Formula, Symmetry, System, measured, Functional, Remark, Result
C₆H₈Al₂O₄, #2, -1% [001] uniaxial strain, -, PET-OMat-S+D3(BJ) (machine-learned potential), -, volume 9.4 Å³/atom
Cs2NaCrF6, Fm-3m, -, Cs2NaCrF6 (R-3m): volume = 16.88 Å³/atom (diffraction), r²SCAN, -, volume 16.4 Å³/atom
Zr2Ta2NbRu, C2/m, -, -, SCAN, doubtful: it includes the strain energy of another functional's geometry, energy of formation -0.30 eV/atom
Hg₃Zn₂S₅, #160, biaxially strained by -1% in the (11-20) plane, -, Stillinger-Weber (force field), -, "energy relative to the unstrained cell 1.837 meV/atom; mean in-plane stress, positive in tension -1.304 GPa"
Al₄CO₄, #36, -, -, PBEsol, doubtful, hole mass (harmonic mean over directions) 5.266 m_e
MnAg₅, #65, -, -, LDA, -, density of states within about 0.2 eV of the Fermi level 0.421 states/eV per atom; spin polarisation near the Fermi level -31.96 %; largest spin moment on one atom 4.048 μB
Sn₃Ge₂SiN₈, #160, -, -, HSE06, -, theoretical band gap 2.06 eV
RhIn₃, #63, at 4 gigapascals, -, PBEsol, -, volume 19.5 Å³/atom